Calculated properties

formula; symmetry; system; method; volume per atom [Å³/atom]; expt.
Na2CO3; C2/m; -; DFT-PBE; 12.0; volume 11.52 Å³/atom (diffraction)
ordered MoS₀.₅Se₁.₅; P3̄m1, trigonal; (0001) in-plane biaxial strain of +1.5%; rVV10; 21.0; -
Zr6NiZn; Pm-3; -; DFT-PBEsol; 19.3; -
Ti₂BiScO₆; R3, rhombohedral; -; DFT-PBEsol; 11.6; -